Simulation summary

HfIr6Sn (P4/mmm, No. 123) by PET-OMat-S (machine-learned potential) (remark: without LO-TO splitting) → highest phonon wavenumber at q = 0 (without LO–TO splitting) 178 cm-1
Mn5Ni6Al (Immm) by r²SCAN (remark: without LO-TO splitting) → highest phonon wavenumber at q = 0 (without LO–TO splitting) 318 cm-1
CO2 phase III by r2SCAN+D3(BJ) (remark: without LO-TO splitting) → highest phonon wavenumber at q = 0 (without LO–TO splitting) 2391 cm-1 [observed: CO2 (alpha-CO2 (cubic), Pa-3): highest zone-centre phonon = 2344 cm⁻¹ (film, 65 K, infrared transmission spectroscopy)]
FeRh4ZnIn2 (P4/mmm, No. 123) by rVV10 (remark: without LO-TO splitting) → highest phonon wavenumber at q = 0 (without LO–TO splitting) 225 cm-1